Within PET-OMat-S (machine-learned potential), tetragonal ordered CdS0.5Se0.5 [P4/mmm] is found to have a lowest zone-centre optic mode frequency (negative when imaginary) of 30.96 cm⁻¹.

alpha-SnO [P4/nmm] ((001) biaxial strain, ε∥ = +1.5%, ε⊥ = 0) was studied in PBE+D3(BJ), where its mean nearest-neighbor separation equals 2.259 Å, its distance from oxygen to the closest atom in its first coordination shell equals 2.259 Å and its longest O bond length in the first coordination shell equals 2.259 Å.

Within DFT-PBE, trigonal Ti2Si3C5 [P3m1] (under 8 GPa) is found to have a V/N of 11.2 Å^3/atom.

orthorhombic Si2CO6 [C222] was studied in PBE0@PBE, where its theoretical bandgap energy equals 8.67 eV.

HfNb3S8 [P-3m1] was studied in PBE+D3(BJ), where its V/N equals 18.9 Å^3/atom.

full-Heusler Co2FeSi was studied in DFT-PBEsol, where its ΔEf equals -0.38 eV per atom. As measured, it has a formation enthalpy of -154 kJ/mol (powder, 298 K, high-temperature direct synthesis calorimetry).

Within PET-OMat-S (machine-learned potential), monoclinic GaAl5P3Sb3 [Cm] (+2% [010] uniaxial strain) is found to have a strain energy of 2.595 meV atom⁻¹ and a σ (uniaxial, tension positive) of 1.625 GPa.

trigonal TiPtSe2Te2 [P-3m1] (under 2 GPa) was studied in rev-vdW-DF2, where its V/N equals 23.1 Å^3/atom.

tetragonal ZnSnO2 [P4mm] was studied in DFT (r2SCAN), where its electron band mass equals 0.53 m0.

hexagonal Bi2Si3O9 [P63/m] was studied in PBE+D3(BJ), where its lattice constant a equals 6.835 Å, its lattice parameter c equals 9.594 Å, its crystallographic density Dx equals 5.529 g/cm^3 and its mean nearest-neighbor separation equals 1.708 Å.

trigonal ordered Hf0.8Zr0.2Se2 [P-3m1] (+1.2% equibiaxial strain in (0001)) was studied in PBE+D3(BJ) (remark: doubtful: the gap is so narrow that the bands may be inverted), where its electron band mass equals 0.49 m0.

tetragonal CdPb3Cu2O6 [P4mm] (cell parameters taken from CdSn3Cu2O6) was studied in DFT (r2SCAN), where its DOS near EF (about ±0.4 eV) equals 0.211 states/eV per atom and its near-EF spin polarization equals -7.97 %.

Within HSEsol, a two-dimensional structure of CrPCl (uniaxially strained in-plane by +2%, normal to a shortest lattice vector) is found to have a net magnetic moment μ of 0.67 μ_B/atom.

rhombohedral As8Te9 [R-3m] was studied in DFT-PBE, where its DOS near EF (about ±0.4 eV) equals 0.179 states/eV per atom.

orthorhombic SnPb2SeTe2 [Imm2] was studied in HSE06@PBE, where its theoretical direct band gap equals 0.967 eV.

Within PBE+U, orthorhombic PbVOF4 [Fdd2] is found to have a V/N of 15.1 Å^3/atom.